- BeZn4Se3Te2 (Imm2): DFT (LDA) E_form -0.53 eV/atom
- VMnAl (I4mm): SCAN+rVV10 E_form -0.26 eV/atom
- monoclinic TlNa2CsCl4 (No. 10): DFT-r2SCAN E_form -1.86 eV/atom
- tetragonal Tl4SbPBi2 (No. 82): MACE-MPA-0 (machine-learned potential) E_form 0.20 eV/atom
- monoclinic Au2MgF8 (No. 12): r²SCAN+rVV10 E_form -1.91 eV/atom
- rhombohedral BaNa4As2 (No. 166): AM05 E_form -0.61 eV/atom
- tetragonal Al3Rh4W (No. 123): DFT-r2SCAN E_form -0.88 eV/atom
- Li2TiO3 (Imm2): DFT-PBEsol E_form -2.73 eV/atom; vs expt.: Li2TiO3 (C2/c): formation enthalpy = -1671 kJ/mol (298.15 K, National Bureau of Standards selected value)
- Ca6SeTeS4 (C2): DFT-HSE06 E_form -2.19 eV/atom
- monoclinic AlAgKF6 (No. 5): optB88-vdW (remark: doubtful: it includes the strain energy of another functional's geometry) E_form -2.76 eV/atom
- tetragonal BiHgNaS4 (No. 82): PET-MAD-S 1.6+D3(BJ) (machine-learned potential) E_form -0.34 eV/atom
- InAl3P3Sb (P3m1): PET-OMat-S (machine-learned potential) E_form -0.35 eV/atom